Calculated properties

| Formula | Space group | Case | Functional | Remark | Result | measured |
|---|---|---|---|---|---|---|
| Ge3C | P-4m2 | - | r2SCAN meta-GGA | - | lowest zone-centre optic mode frequency (negative when imaginary) 111.5 cm-1 | - |
| Pt1 Re1 Sb1 | F-43m | - | DFT (PBEsol) | - | average volume per atom 19.4 A^3/atom | - |
| Nb1 Ni1 Si2 | Pmm2 | - | PET-OMat-S (machine-learned potential) | without LO-TO splitting | maximum zone-center phonon frequency (no LO-TO splitting) 442 cm-1 | - |
| Ag1 Rb5 Te3 | P-62m | at 4 GPa | DFT-LDA | - | conduction-band effective mass 0.19 m_0 | - |
| theta-Al2O3 | - | -1.6% biaxial strain in the (001) plane | CHGNet 0.3.0 (machine-learned potential) | - | average volume per atom 9.5 A^3/atom | unstrained Al2O3 (C2/m): volume 9.37 Å³/atom (diffraction) |
| ordered CdSe0.5S0.5 | P-4m2 | +2% uniaxial strain along [100], other dimensions held | Stillinger-Weber (force field) | - | lowest zone-centre optic mode frequency (negative when imaginary) 115.9 cm-1 | - |
| Al3 As1 Sb2 | I-4m2 | - | PBEsol+D3(BJ) | without LO-TO splitting | maximum zone-center phonon frequency (no LO-TO splitting) 364 cm-1 | - |
| Fe2 Hf1 Mo1 Sb2 | R3m | +0.5% biaxial strain in the (0001) plane | DFT (PBE) | - | calculated minimum direct band gap 0.440 eV | - |
| NiBi2HfO6 | R3 | - | PBE+U | - | maximum local spin moment 1.778 μ_B | - |
| CsLiMoO4 | F-43m | - | DFT (PBE) | without LO-TO splitting | maximum zone-center phonon frequency (no LO-TO splitting) 924 cm-1 | highest zone-centre phonon 925 cm⁻¹ (single crystal, stimulated Raman scattering) |
| La1 Lu1 O3 | P3m1 | - | RPBE | doubtful | conduction-band effective mass 1.33 m_0 | - |
| GeSi3 | P3m1 | at 2 GPa | Tersoff (force field) | - | average volume per atom 20.2 A^3/atom | - |
| Bi1 Br1 In2 | Imm2 | +0.75% biaxial strain in the (001) plane | PET-OMat-S (machine-learned potential) | doubtful: it relaxed to a cell whose proportions differ from the given one's by over 8% | total energy per atom referenced to zero strain 0.639 meV per atom; mean in-plane stress σ_∥ (positive = tensile) 0.411 GPa | - |
| BaSrTi2O6 | Pm | at 6 GPa | vdW-DF-C09 | doubtful | harmonic average of the effective mass of holes over crystal directions 1.092 m_0 | - |
| ordered Ge0.2Si0.8 | R3m | +1% biaxial strain in the (10-10) plane | DFT (PBEsol) | - | lattice constant c 47.87 Å; calculated density 2.950 g cm⁻³; nearest-neighbor distance averaged over all atoms 2.370 Å; minimum first-shell coordination distance d_min of Ge 2.385 Å; first-shell Ge bond distance (max.) 2.419 Å; strain along the (10-10) plane normal -0.515 % | - |
| MgNb2O6 | P-421m | +0.75% uniaxial strain along [110] | DFT (PBE) | - | a-axis lattice constant 4.778 Å; lattice constant c 9.349 Å; calculated density 4.764 g cm⁻³; nearest-neighbor distance averaged over all atoms 1.937 Å; minimum first-shell coordination distance d_min of O 1.835 Å; first-shell O bond distance (max.) 2.240 Å | unstrained MgNb2O6 (magnocolumbite, Pbcn): density 4.99 g/cm³ |
| Ag1 Cl2 Na1 | P-3m1 | - | DFT (PBEsol) | - | conduction-band effective mass 0.39 m_0 | - |
| open-framework Si (Si24) | - | - | DFT (PBEsol) | doubtful | polycrystalline shear modulus in the Voigt-Reuss-Hill approximation 46.38 GPa; VRH-averaged elastic modulus E 117.0 GPa; ν_H 0.261; empirically estimated Vickers hardness 7.004 GPa; isotropic aggregate V_P 8.144 km/s; transverse wave speed c_T in a polycrystalline solid 4.631 km/s | Si (Fd-3m): shear modulus 68.1 GPa (Voigt average of single-crystal constants), Young's modulus 160 GPa (roughly), Poisson's ratio 0.28 (298 K), longitudinal speed of sound 8.4 km/s (298 K); Si (diamond, Fd-3m): Knoop hardness 1150 kgf/mm² (300 K), transverse speed of sound 5845 m/s (298 K) |
| Al2 Cu2 Pt1 | R3m | - | SevenNet-l3i5 (machine-learned potential) | - | average volume per atom 14.1 A^3/atom | - |
| Nb1 Ni2 Sc1 | Pm | +2.4% uniaxial strain along [100] | DFT (PBEsol) | - | average volume per atom 14.9 A^3/atom | - |
| ordered Cd0.5Mg0.5Cl2 | - | 2D slab, +3.2% biaxial strain in its plane | DFT (PBE) | - | CBM depth below vacuum 3.99 eV | - |
| alpha-HgS | - | -2.25% biaxial strain in the (10-10) plane | r²SCAN+D3(BJ) | - | harmonic average of the effective mass of holes over crystal directions 0.826 m_0 | - |
| ordered Ta0.5Nb0.5P | P3m1 | - | PET-OMat-S (machine-learned potential) | - | average volume per atom 19.3 A^3/atom | - |
| beta-Si3N4 | - | at 9 GPa | DFT (PBEsol) | - | a-axis lattice constant 7.536 Å; lattice constant c 2.880 Å; calculated density 3.289 g cm⁻³; nearest-neighbor distance averaged over all atoms 1.717 Å; minimum first-shell coordination distance d_min of Si 1.715 Å; first-shell Si bond distance (max.) 1.723 Å | Si3N4 (β, P63/m) at ambient pressure: a = 7.595 Å, density 3.187 g/cm³ (theoretical density from lattice) |